| Crystal | Symmetry | measured | Functional | Remark | Theoretical smallest direct gap [eV] |
|---|---|---|---|---|---|
| PbBr2 | Cmce | PbBr2 (Pnma): optical gap = 3.93 eV (8 K, two-photon excitation spectroscopy) | GW (G0W0@PBE) | doubtful: a label or description may not fit the structure that was computed | 3.736 |